- YHBrI in P-3m1: rVV10 (remark: doubtful: differences from other cells or methods may come from unequal k-meshes, smearings or other settings) hole effective mass mh* harmonically averaged over directions 1.155 m_0
- IrNi in #166, (10-10) facet, 5.3 Å thick: hybrid DFT (HSE06) (remark: doubtful: it includes the strain energy of another functional's geometry) surface energy 1.89 J m-2
- SrVCoP2 in I-4m2, Mn substituting for Co, 1 in 5: MACE-MPA-0 (machine-learned potential) substitution energy 0.17 eV
- Ga2Al3As5 in #8: PET-OMAD-S (machine-learned potential) ΔEf -0.38 eV/atom
- Cd4Zn2S3Te3 in #156, In_Cd center (site 2 of 4), 1 out of 12: hybrid DFT (HSE06) theoretical largest spacing between adjacent energy levels near the Fermi level 0.399 eV, theoretical gap between the highest occupied and lowest unoccupied levels 0.000 eV
- ferrous pyrophosphate in #12, (0 1 0) facet, 8.0 Å thick: optPBE-vdW maximum atom-resolved spin moment 3.561 Bohr magnetons
- Fe6Co5Ni, (10-10) film, about 10 Å thick ({211} on the underlying cubic axes), with Mo for the outermost Fe: DFT (PBEsol) (remark: doubtful: the cells may differ in a second way, such as a distortion that only some of them made, so their differences needn't come from the stated change) net spin moment 1.49 μ_B/atom
- SrPbTeO6 in #149: hybrid DFT (HSE06) cell length a 5.438 Å, c 5.342 Å
- Na2CdSTe in #156: PET-OMat-S (machine-learned potential) minimum optical phonon frequency ω_min at the Γ point (imaginary modes negative) 70.58 cm⁻¹
- Sr8Sn4PO15 in #35: SCAN0 (remark: doubtful) theoretical largest spacing between adjacent energy levels near the Fermi level 1.867 eV
- Rb2CdZn2O4 in #12, (1 1 0) facet, 13.1 Å thick: DFT (PBEsol) (remark: doubtful: the reference from which the result counts may be unsound) surface energy 0.47 J m-2
- Pb5SnSe6 in #164: HSE12s theoretical largest spacing between adjacent energy levels near the Fermi level 0.541 eV, theoretical gap between the highest occupied and lowest unoccupied levels 0.541 eV
- CdAl4As4S in #8: MS0 median energy of optical transitions 5.168 eV
- matlockite-type gadolinium oxychloride, (1 0 0) facet, 5.8 Å thick: hybrid DFT (HSE06) net spin moment 2.33 μ_B/atom
- cobalt sulfarsenide in #31, (0 1 0) facet, 13.6 Å thick: DFT (PBEsol) work function Φ 4.63 eV
- Ti2AlC in #166, neutral Ti_Al center, periodic cell with 28 atoms: DFT (r2SCAN) average outward movement of the atoms coordinating the defect site -0.030 Å, maximum host-atom displacement 0.074 Å
- CaH2PbO2Br2 in Cm, (010) surface, 5.8 Å film: DFT (r2SCAN) theoretical band-gap energy 3.63 eV
- wollastonite-type calcium metagermanate, Pt_Ge center (site 2 of 3), 1 out of 6: DFT (PBEsol) substitution energy 6.01 eV
- C15 ZrMo2 in #227, Ta_Zr center, 1 out of 8: rSCAN electronic DOS in a window of about ±0.4 eV centered on the Fermi energy 0.540 states/eV per atom
- K3Ta2BiO9 in #164, Hf_Ta center, 1 out of 4: mBEEF (remark: doubtful: the moment doesn't fit the electron count, so bands are partly filled on this k-mesh) net spin magnetic moment per cell 0.542 Bohr magnetons, maximum atom-resolved spin moment 0.064 Bohr magnetons
- LaNiGe3 in #107: hybrid DFT (HSE06) (remark: doubtful: it includes the strain energy of another functional's geometry) ΔEf -0.67 eV/atom
- Ti2Co3Ga in P-3m1, (10-10) surface, 10.6 Å film: r2SCAN+rVV10 (remark: doubtful: it includes the strain energy of another functional's geometry) surface energy 2.94 J m-2
- TiCrAl6 in #123, neutral V_Ti center, relative to the pure elements, supercell of 32 atoms: SCAN+rVV10 (remark: doubtful: it includes the strain energy of another functional's geometry) energy of formation 2.67 eV
- Hf3Zr3TaN8 in #166, neutral V_Zr center, periodic cell with 30 atoms: vdW-DF-cx electronic DOS in a window of about ±0.4 eV centered on the Fermi energy 0.203 states/eV per atom
- CaCoF4 in #88, (0 0 1) facet, 10.9 Å thick: r2SCAN+rVV10 ionization potential 5.83 eV
- Heusler TiCo2Si: vdW-DF2 (remark: doubtful: it includes the strain energy of another functional's geometry) ΔEf -0.46 eV/atom; vs experiment: formation enthalpy = -245 kJ/mol (give or take 0.018, at 298 K, by direct synthesis calorimetry)
- BaLaZn2Si2 in P-3m1, (11-20) surface, 8.5 Å film: r2SCAN+SOC surface energy 1.08 J m-2
- CV2 in #164: HSE12s theoretical band-gap energy 0.00 eV; vs experiment: VC0.5 (alloy, orthorhombic, Pbcn): band gap = 0 eV (a metal, no gap)
- C15 TiCo2 in #227, Be_Co center, 1 out of 16: DFT (r2SCAN) cell length a 6.562 Å, average bond length at the dopant site (6 nearest neighbors) 2.268 Å, atomic volume change ΔΩ/Ω0 -0.749 %
- BaRhCu2, thin (11-20)-oriented layer, ~8 Å thick, indexed on the ordered crystal's axes, outermost Cu replaced by Ni: DFT (PBEsol) work function Φ 3.44 eV
- Na6OTe2 in P-3m1, (10-10) surface, 11.8 Å film: hybrid DFT (HSE06) theoretical band-gap energy 2.03 eV
- YMn2GeSi, thin (100)-oriented layer, film thickness ~8 Å: DFT (r2SCAN) (remark: doubtful) work function Φ 4.33 eV